DFT results

Q: What does rev-vdW-DF2 give for Mo2W2Se7Te (space group Pm) (under biaxial strain of -0.75% in the (100) plane)?
A: The a-axis length is 6.920 Å, the b-axis lattice constant is 3.309 Å, the cell length c is 11.46 Å, the calculated density is 8.156 g/cm3, the mean NN distance is 2.551 Å and the minimum distance from Te to its nearest neighbors is 2.709 Å.

Task: estimate the PBEsol result for VTaO5 (space group I4mm).
Answer: volume 17 Å³ per atom
Experimentally, VTaO5 (Pnma) has a volume of 16.19 Å³/atom (diffraction).

Task: estimate the SCAN result for ScBiH6 (space group Fm-3m).
Answer: electron effective mass 1.24 m_0

Task: estimate the revPBE result for Li4AsH (space group I4_1/a).
Answer: volume 16 Å³ per atom

Q: What does LDA give for Cd3In2GeO8 (space group Cm) (-1% uniaxial strain along [100])?
A: The largest O–ligand distance in the first coordination shell is 2.217 Å and the mean lateral strain ε_lat is 0.399 %.

Q: What does PBEsol give for Pb3S2Se (space group P-3m1) (-0.75% uniaxial strain parallel to [0001])?
A: The minimum optical phonon frequency ω_min at the Γ point (imaginary modes negative) is 46.59 cm^-1.

Task: estimate the PET-OMAD-S (machine-learned potential) result for Sn2Cd3Pt3 (space group Pm).
Answer: volume 19 Å³ per atom

Q: What does PBEsol give for brunogeierite (GeFe2O4) ((111) biaxial strain, ε∥ = +1.5%, ε⊥ = 0)?
A: The mean NN distance is 1.892 Å, the minimum distance from O to its nearest neighbors is 1.802 Å and the largest O–ligand distance in the first coordination shell is 1.802 Å.